DFT results

Crystal & Space group & Theory & Remark & B_0 [GPa] & experiment \\
\hline
Pb3C2Ge & P3m1 & PET-OMAD-S (machine-learned potential) & - & 60 & - \\
Ti2MnIr & P4/mmm & SevenNet-l3i5 (machine-learned potential) & - & 168 & - \\
KPtS6I & P312 & MACE-MPA-0 (machine-learned potential) & - & 19 & - \\
hexagonal close-packed Pt & - & GFN1-xTB (tight binding) & doubtful: it relaxed to a cell whose proportions differ from the given one's by over 8% & 152 & Pt (fcc, Fm-3m): bulk modulus 277 GPa \\
Cs2NaGaCl6 & P4/mmm & PET-OMat-S (machine-learned potential) & - & 16 & - \\
HfSn2TiO8 & C2/m & SevenNet-l3i5 (machine-learned potential) & - & 190 & - \\
MgSiO3 & C2/m & DFT-LDA & - & 152 & MgSiO3 (perovskite, Pnma): bulk modulus 264 GPa (single crystal, Brillouin scattering) \\
PbSiGe2 & R3m & SevenNet-0 (machine-learned potential) & doubtful: it relaxed to a cell whose proportions differ from the given one's by over 8% & 41 & - \\
Pb3NAs & Pnma & PET-OMat-S (machine-learned potential) & doubtful: it relaxed to a cell whose proportions differ from the given one's by over 8% & 54 & - \\
rock-salt SrO & - & r2SCAN+D3(BJ) & - & 96 & bulk modulus 91 GPa \\
thortveitite-type Sc2Si2O7 & - & CHGNet 0.3.0 (machine-learned potential) & - & 144 & - \\
SiGe3 & P-4m2 & SevenNet-l3i5 (machine-learned potential) & - & 72 & - \\
B1 SnC & - & PET-OMAD-S (machine-learned potential) & - & 153 & - \\
NiNbSi2 & Pmmm & MACE-MPA-0 (machine-learned potential) & doubtful: it relaxed to a cell whose proportions differ from the given one's by over 8% & 196 & - \\
HgZnSTe & R3m & Stillinger-Weber (force field) & - & 75 & - \\
SnPtS2Se2 & Pm & PET-OMat-S+D3(BJ) (machine-learned potential) & - & 52 & - \\
NaLiCu2Se2 & P4mm & WC & - & 42 & - \\
TaNb3N4 & Pmm2 & MACE-MPA-0+D3(BJ) (machine-learned potential) & - & 390 & - \\
rock-salt SnS & Fm-3m & r²SCAN & - & 59 & SnS (Pnma): bulk modulus 36.6 GPa (synchrotron powder XRD under pressure) \\
Lu2In3Ga3 & Pmm2 & PET-OMAD-S (machine-learned potential) & - & 65 & - \\
zinc-blende GaSb & F-43m & r²SCAN & - & 52 & bulk modulus 55 GPa (crystalline) \\
Ta5NbN6 & Pmm2 & PET-OMAD-S (machine-learned potential) & - & 312 & - \\
In2GaSb3 & I-4m2 & PBE+D3(BJ) & - & 44 & - \\
Zr2TiSiO8 & I-4m2 & GGA-PBE & - & 195 & - \\
MgZr11Si8 & P4/m & PET-OMat-S (machine-learned potential) & - & 122 & - \\
ZnCdTa2O7 & Imma & MACE-MPA-0 (machine-learned potential) & - & 153 & - \\
Ta5P6 & P63/mcm & SevenNet-0 (machine-learned potential) & - & 129 & - \\
InGaAlSb3 & P3m1 & SevenNet-0 (machine-learned potential) & - & 41 & - \\
Na3MgYSe4 & P-43m & PET-OMat-S (machine-learned potential) & - & 37 & - \\
Na2MgHg & P63/mmc & DFT-LDA & - & 26 & - \\
hexagonal WO3 & P6/mmm & r²SCAN & - & 194 & WO3 (P21/c): bulk modulus 27 GPa \\
GeSn2SSe2 & P3m1 & r2SCAN+rVV10 & - & 38 & - \\